1. Zr4CrN5 (R-3m): TASK D(E) averaged from about 0.2 eV below to about 0.2 eV above E_F 0.299 states/eV per atom, spin polarisation near the Fermi level -5.02 %, max. atomic spin moment m_s 2.700 μ_B
2. LiNaAl₂Se₄ (Pmm2): PBEsol cell volume per atom 24.6 Å3/atom
3. VS₂ (P6₃mc): LDA D(E) averaged from about 0.2 eV below to about 0.2 eV above E_F 0.740 states/eV per atom
4. Fe5BGe2 (I4/mcm), +3% biaxial strain in the (100) plane: PET-OMat-S (machine-learned potential) strain energy per atom 13.10 meV/atom, average in-plane stress (tensile positive) 5.959 GPa
5. Na₂LiSbS₄ (I4̄): PBEsol (remark: doubtful) lattice constant c 7.915 Å
6. Ti₂Co (I4/mmm), +2.4% strain along the [110] axis, no transverse cell relaxation: HSE06 theoretical band gap 0.00 eV; vs experiment: unstrained Ti2Co (Fd-3m): band gap 0 eV (a metal, no gap)
7. Hf₄SnC₂As (P6̄m2): rMGGAC reflectivity at 589 nm 51.18 %, n(589 nm) 2.892, extinction coefficient at 589 nm 2.924, n(193 nm) 1.807, extinction coefficient at 193 nm 1.902
8. V₂TaC₂ (C2/c): r2SCAN formation energy per atom -0.62 eV/atom
9. Pt₇Si (Fm3̄m): PBEsol D(E) averaged from about 0.2 eV below to about 0.2 eV above E_F 1.059 states/eV per atom
10. AgScSeS (R3m): r2SCAN effective mass of electrons 1.22 m₀
11. Hf2Ti2PdCu (Cmmm), -3.6% biaxial strain in the (001) plane: PBEsol D(E) averaged from about 0.2 eV below to about 0.2 eV above E_F 0.649 states/eV per atom, strain energy per atom 27.11 meV/atom, average in-plane stress (tensile positive) -7.301 GPa
12. A15 Nb₃Ir, (111) in-plane biaxial strain of -2.4%: r2SCAN cell volume per atom 16.6 Å3/atom; vs experiment: unstrained Nb3Ir (Pm-3n): volume 16.92 Å³/atom (diffraction)
13. YCoZn₄ (F4̄3m): MACE-MPA-0 (machine-learned potential) formation energy per atom -0.18 eV/atom
14. TiTaNiAl₅ (P4/mmm): PBEsol+DMFT largest lasting magnetic moment of any d shell in the paramagnetic regime 0.405 μ_B, largest instantaneous d-shell magnetic moment 1.691 μ_B, quasiparticle mass enhancement factor m*/m_b 1.363
15. CoRuAs (F-43m): r2SCAN cell volume per atom 14.2 Å3/atom
16. Ni₃Cu₂ (R3̄m): EAM (force field) cell volume per atom 11.3 Å3/atom
17. Ge₂Te₅ (C2/m): r2SCAN0 theoretical minimum direct band gap 1.315 eV
18. InBiS₂ (C2/m): vdW-DF3-opt1 (remark: doubtful: it includes the strain energy of another functional's geometry) formation energy per atom -0.52 eV/atom
19. RuCo₅ (P6̄2m): PBEsol magnetic moment 0.98 Bohr magnetons per atom
20. Rb₂CaMgSb₂ (P4̄m2), in the Rb₂CaMgBi₂ lattice: mBJ theoretical minimum direct band gap 1.967 eV
21. C₆N₄ (P4̄3m): PET-OMat-S+D3(BJ) (machine-learned potential) Voigt–Reuss–Hill shear modulus 316.1 GPa, Young's modulus (Voigt–Reuss–Hill average) 696.0 GPa, structural energy difference relative to the P21/c form -288.0 meV/atom, Poisson's ratio from the Hill-averaged bulk and shear moduli 0.101, longitudinal wave speed c_L in a polycrystal 14.69 km/s, transverse sound velocity v_t of the polycrystalline aggregate 9.786 km/s
22. Mo₂Sb₃ (R3̄c): OFR2 (remark: doubtful: it includes the strain energy of another functional's geometry) formation energy per atom 0.21 eV/atom
23. Al₆Te₇Se (Pm), at 1 GPa: r2SCAN+D3(BJ) a-axis length 6.936 Å, lattice parameter b 3.938 Å, lattice constant c 13.32 Å, volumetric mass density 5.259 g/cm³, nearest-neighbor distance averaged over all atoms 2.663 Å, min. Al–1NN distance 2.539 Å
24. SrPbO₃ (Pm3̄m): PBEsol theoretical band gap 0.00 eV; vs experiment: SrPbO3 (Pnma): band gap 1.76 eV (optical)